* VMoN2 (P-3m1, no. 164), (0001) biaxial strain, ε = +1.2%: PBEsol length of lattice vector a 2.816 Å, c lattice constant 5.413 Å, mass per unit volume 7.814 g/cc, average nearest-neighbour interatomic distance 2.091 Å, shortest N–X distance (X in the first shell) 2.066 Å, d_max from N to its first coordination shell 2.167 Å
* Ga6N5P (P3m1, no. 156): r2SCAN length of lattice vector a 3.285 Å, c lattice constant 16.30 Å, mass per unit volume 5.665 g/cc, average nearest-neighbour interatomic distance 1.982 Å
* WCo3PtNi3 (P-4m2, no. 115), -2% strain applied along the [110] axis: r2SCAN length of lattice vector a 3.610 Å, c lattice constant 7.211 Å, mass per unit volume 12.93 g/cc, average nearest-neighbour interatomic distance 2.525 Å, shortest W–X distance (X in the first shell) 2.523 Å, d_max from W to its first coordination shell 2.575 Å
* ruthenium(IV) oxide (P42/mnm, no. 136): PBEsol length of lattice vector a 4.466 Å, c lattice constant 3.094 Å, mass per unit volume 7.160 g/cc, average nearest-neighbour interatomic distance 1.933 Å, shortest Ru–X distance (X in the first shell) 1.933 Å, d_max from Ru to its first coordination shell 1.973 Å [experiment: a = 4.493, c = 3.103 Å (time-of-flight powder neutron diffraction), density = 7.05 g/cm³]
* LiBiTi2O6 (R3, no. 146), (0001) biaxial strain, ε = -2%: r2SCAN length of lattice vector a 5.276 Å, c lattice constant 13.84 Å, mass per unit volume 6.089 g/cc, average nearest-neighbour interatomic distance 1.929 Å, shortest Bi–X distance (X in the first shell) 2.342 Å, d_max from Bi to its first coordination shell 2.357 Å
* Ge2SiN4 (Cc, no. 9), (001) biaxial strain, ε = -1.5%: PBEsol length of lattice vector a 6.628 Å, b lattice parameter 9.307 Å, c lattice constant 5.795 Å, mass per unit volume 5.191 g/cc, average nearest-neighbour interatomic distance 1.771 Å, shortest N–X distance (X in the first shell) 1.730 Å
* GeSSe (P3m1, no. 156): PBE+D3(BJ) length of lattice vector a 3.509 Å, c lattice constant 5.842 Å, mass per unit volume 4.896 g/cc, average nearest-neighbour interatomic distance 2.480 Å [experiment: GeSSe (β): density = 3.6 g/cm³ (after shock compression)]
* NbWSSe3 (P3m1, no. 156): PBE+D3(BJ) length of lattice vector a 3.318 Å, c lattice constant 12.46 Å, mass per unit volume 7.629 g/cc, average nearest-neighbour interatomic distance 2.519 Å, shortest S–X distance (X in the first shell) 2.452 Å, d_max from S to its first coordination shell 2.452 Å